Computed values

RuSn4 [Ccce], (110) surface plane, t_film = 8.2 Å
functional: r2SCAN
remark: doubtful: the reference from which the result counts may be unsound
E_surf: 0.8 J m⁻²

Pd13Sn2 [P-1], neutral Pd_{Sn}, supercell of 30 atoms
functional: r2SCAN
density of states within about 0.4 eV of the Fermi energy: 1.177 states/eV per atom

Ba2CdZnO2S2 [P3m1], (11-20) surface plane, t_film = 4.1 Å
functional: PBEsol
calculated min. direct gap: 2.553 eV

In7GaSe5S3 [Pm]
functional: HISS
calculated min. direct gap: 1.729 eV
direction-averaged hole mass m_h (harmonic mean): 0.334 mₑ

NaMgIrH6 [F-43m], Sn substituting for Ir, 1 in 4
functional: r2SCAN
energy of substitution: 6.8 eV

TaNb2VN4 [Pmm2], Pb_{Ta}, 1-in-4 replacement
functional: r2SCAN
lattice parameter along the a axis: 2.931 Å
cell length b: 5.703 Å
c: 5.070 Å
mean distance between the dopant and its 6 nearest neighbours: 2.372 Å
relative variation of the volume per atom: 2.627 %

YAuSi [Cmc21]
functional: HSE06
mean atomic volume: 20 Å^3/atom
lab value: YAuSi (P63mc): volume = 20.03 Å³/atom (diffraction)

infinite-layer CaCuO2
functional: SOGGA
density of states within about 0.4 eV of the Fermi energy: 0.189 states/eV per atom

SrRhAl4Si2 [P4/mmm], Hg substituting for Al, 1 in 16
functional: HSE06
energy of substitution: 1.1 eV

chalcopyrite silver aluminum disulfide, Ti_{Al}, 1-in-8 replacement
functional: MACE-MPA-0+D3(BJ) (machine-learned potential)
energy of substitution: 0.0 eV

In5NP4 [R3m], (11-20) surface, 4.0 Å film
functional: PBEsol
E_surf: 0.5 J m⁻²

NpSi [Cmcm]
functional: PBEsol+SOC
calculated energy gap: 0.0 eV

BaPtGaPbGe [Aem2]
functional: PBEsol
density of states within about 0.4 eV of the Fermi energy: 0.382 states/eV per atom
modulus of rigidity (Hill average): 33.30 GPa
Young's modulus (Voigt–Reuss–Hill average): 85.86 GPa
max. Γ phonon freq. (computed cell): 212.7 cm⁻¹
ν (Hill average): 0.289
longitudinal sound velocity v_l (polycrystalline): 3.429 km s⁻¹

AlSeO4F [P-1], neutral O_{i}, 28-atom supercell, referenced to the pure elements
functional: SevenNet-0 (machine-learned potential)
remark: doubtful
E_f: 2.0 eV

rock-salt plutonium bismuthide, (110) surface plane, t_film = 11.1 Å
functional: PBEsol+SOC
remark: not the ground state
density of states within about 0.2 eV of the Fermi energy: 3.866 states/eV per atom
highest spin magnetic moment among all atomic sites: 4.977 μ_B
largest single-atom μ_orb (magnitude): 2.949 μ_B

L12 TbTl3
functional: HSE06
remark: not the ground state
density of states within about 0.2 eV of the Fermi energy: 1.530 states/eV per atom
spin polarization near the Fermi level: -77.59 %
highest spin magnetic moment among all atomic sites: 6.117 μ_B